DFT results

Within HSE06, the (110) facet of Cu3Au (Pmmm) (t_film = 4.3 Å) is found to have a calculated energy band gap of 0.00 eV. In experiments on bulk Cu3Au (phase not stated), the band gap is 0 eV (metallic, no gap). Within GGA-PBEsol, the (11-20) surface of Mn4AuC2As (P-6m2) (7.4 Å film) is found to have a calculated energy band gap of 0.00 eV. The (100) facet of MoTa (P4/nmm) (t_film = 4.8 Å) was studied in r²SCAN+SOC, where its calculated energy band gap equals 0.00 eV. Hg2Sn4S3Te3 (Pm) was studied in evGW0@r²SCAN, where its calculated energy band gap equals 0.82 eV. The (001) surface of LaScO3 (P21/m) (12.8 Å film) was studied in LDA, where its calculated energy band gap equals 3.41 eV. Experimentally, bulk LaScO3 (Pnma) has a band gap of 6.0 eV (onset of optical conductivity). Zn2PdNb (P4/mmm) was studied in LDA, where its calculated energy band gap equals 0.00 eV. The (100) surface of Ir8In (I4/mmm) (8.2 Å film) was studied in HSE06, where its calculated energy band gap equals 0.00 eV. Within TASK, Bi4AlScBa3 (Cm) is found to have a calculated energy band gap of 0.79 eV. Ga4In2Te5Se (Cm) was studied in r²SCAN+D3(BJ)+SOC, where its calculated energy band gap equals 1.15 eV. The (100) facet of MgC2 (P4_2/mnm) (t_film = 15.7 Å) was studied in HSE06, where its calculated energy band gap equals 3.20 eV. Fe2Sb2SeS (P-1) was studied in M06-2X, where its calculated energy band gap equals 2.79 eV. Within HSE06, the (11-20) surface of NiAgCu2 (R-3m) (7.9 Å film) is found to have a calculated energy band gap of 0.00 eV.